First-principles data

DFT-PBEsol predicts that α-titanium [P63/mmc, no. 194] ((0001) in-plane biaxial strain of +1.6%) (remark: without LO-TO splitting) has a top zone-centre optical mode of 211 cm-1.

DFT (r2SCAN) predicts that hcp cobalt [P63/mmc, no. 194] (remark: without LO-TO splitting) has a top zone-centre optical mode of 120 cm-1.

PET-OMat-S (machine-learned potential) predicts that In3AlSb3As [Pm, no. 6] (remark: without LO-TO splitting) has a top zone-centre optical mode of 275 cm-1.

PET-OMAD-S+D3(BJ) (machine-learned potential) predicts that TaVO5 [Pmn21] (+1.6% biaxial strain in the (010) plane) (remark: without LO-TO splitting) has a top zone-centre optical mode of 978 cm-1.

In the lab, BeTe (F-43m) shows a highest zone-centre phonon of 461 cm⁻¹ (film, Raman scattering). DFT-PBE predicts that wurtzite beryllium telluride [P63mc, no. 186] ((0001) in-plane biaxial strain of -3.6%) (remark: without LO-TO splitting) has a top zone-centre optical mode of 517 cm-1.

PET-OMAD-S+D3(BJ) (machine-learned potential) predicts that In4PAs3 [Cmm2] (+3.6% biaxial strain in the (100) plane) (remark: without LO-TO splitting) has a top zone-centre optical mode of 297 cm-1.

PET-OMat-S (machine-learned potential) gives ZrW3O8 [P-4m2, no. 115] (remark: doubtful: it relaxed to a cell whose proportions differ from the given one's by over 8%; without LO-TO splitting) a top zone-centre optical mode of 589 cm-1.

rev-vdW-DF2 gives CdSnO2 [P4mm, no. 99] (remark: without LO-TO splitting) a top zone-centre optical mode of 468 cm-1.

DFT (LDA) predicts that Na2Zn [I4/mcm] (remark: doubtful: it relaxed to a cell whose proportions differ from the given one's by over 8%; without LO-TO splitting) has a top zone-centre optical mode of 263 cm-1.

DFT (LDA) predicts that Sn4SSe2Te [Pmmm, no. 47] (remark: without LO-TO splitting) has a top zone-centre optical mode of 169 cm-1.

DFT-PBEsol gives nickel selenide [P42/mmc, no. 131] (remark: without LO-TO splitting) a top zone-centre optical mode of 316 cm-1.

MACE-MPA-0 (machine-learned potential) predicts that Pb3HfTi2O9 [Pm, no. 6] (remark: without LO-TO splitting) has a top zone-centre optical mode of 808 cm-1.